white tin (elemental tin), uniaxial strain ε = -1.5% along [110] / PET-OMat-S (machine-learned potential) / strain energy 0.903 meV/atom / stress along the uniaxial loading direction (positive for tension) -0.706 GPa
beta-zirconium monosilicide (space group Cmcm, orthorhombic) / MS2 / mean atomic volume 17.5 Å3/atom; vs expt.: volume 17.49 Å³/atom (diffraction)